Simulation summary

According to HSE06, trigonal SrPdTeO6 [P312] has a calculated Eg (direct) of 3.49 eV. According to HSE06, rhombohedral MgGe(BO3)2 [R-3] has a calculated Eg (direct) of 6.75 eV. At the HSE06 level, orthorhombic RbLaCdTe3 [Cmcm] shows a calculated Eg (direct) of 2.40 eV and a calculated Eg (with SOC) of 2.12 eV. According to HSE06, triclinic InP3O9 [P-1] has a calculated Eg (direct) of 6.80 eV, a mass per unit volume of 2.88 g/cm^3 and a signed distance to the hull of all other phases (positive above) of -84 meV/atom. In experiments on InP3O9 (monoclinic, Cc), the density is 3.41 g/cm³ (experimental density). According to HSE06, orthorhombic RbGd2CuS4 [Cmcm] has a calculated Eg (direct) of 2.09 eV. At the HSEsol level, Mg4Mo2O9 [P-3c1] shows a calculated Eg (direct) of 1.50 eV, a calculated Eg (with SOC) of 1.44 eV, a mass per unit volume of 4.70 g/cm^3 and a signed distance to the hull of all other phases (positive above) of 67 meV/atom. According to HSE06, monoclinic BiCd4O(BO3)3 [Cm] has a calculated Eg (direct) of 4.17 eV, a mass per unit volume of 6.39 g/cm^3 and a signed distance to the hull of all other phases (positive above) of 7 meV/atom. According to HSE06, monoclinic Ag2Mg2TeO6 [C2/m] has a calculated Eg (direct) of 2.84 eV. At the HSE06 level, trigonal K3NdSb2O6 [P-3] (remark: 4f levels left out) shows a calculated Eg (direct) of 4.37 eV. At the HSE06 level, BaS3 [P-421m] shows a calculated Eg (direct) of 2.48 eV and a calculated Eg (with SOC) of 2.45 eV. Experimentally, BaS3 (P-421m) has an optical gap of 2.6 eV (give or take 0.1, at room temperature, from a Tauc plot of transmittance, on a polycrystalline film) and a band gap of 2.51 eV (nanostructure, diffuse reflectance). At the B3LYP level, tetragonal KAlTe2 [I4/mcm] shows a calculated Eg (direct) of 2.99 eV, a calculated Eg (with SOC) of 2.75 eV, a mass per unit volume of 3.77 g/cm^3 and a signed distance to the hull of all other phases (positive above) of 31 meV/atom. At the HSE06 level, Ca6SnO8 [Fm-3m] shows a calculated Eg (direct) of 4.92 eV and a calculated Eg (with SOC) of 4.90 eV. According to HSE06, monoclinic MgGe(PO4)2 [C2/m] has a calculated Eg (direct) of 5.65 eV. According to HSE06, orthorhombic TiGeO4 [Cmmm] has a calculated Eg (direct) of 2.91 eV. At the HSE06 level, Ca3Ac2Ge4 [P21/c] shows a calculated Eg (direct) of 0.61 eV. At the HSE06 level, cubic Ho2O3 [Ia-3] (remark: 4f levels left out) shows a calculated Eg (direct) of 5.59 eV. Measurements on it find a band gap of 5.42 eV. At the HSE06 level, monoclinic BiScO4 [P2/c] shows a calculated Eg (direct) of 2.61 eV. At the HSE06 level, BaP4Te2 [Pnma] shows a calculated Eg (direct) of 1.84 eV. At the HSE06 level, monoclinic K2GeSe4 [P2_1/c] shows a calculated Eg (direct) of 2.79 eV. According to HSE06, orthorhombic BaSbTe3 [P2_12_12_1] has a calculated Eg (direct) of 1.16 eV, a calculated Eg (with SOC) of 0.81 eV, a mass per unit volume of 5.80 g/cm^3 and a signed distance to the hull of all other phases (positive above) of -10 meV/atom. According to HSE06, Pb2O(SeO4) [C2/m] has a calculated Eg (direct) of 4.02 eV. According to HSE06, Ag2InAlSe4 [I-4] has a calculated Eg (direct) of 1.61 eV. According to HSE06, tetragonal NbSiO4 [I4_1/amd] has a calculated Eg (direct) of 2.58 eV. At the HSE06 level, cubic In4GeS4 [Pa-3] shows a calculated Eg (direct) of 2.09 eV.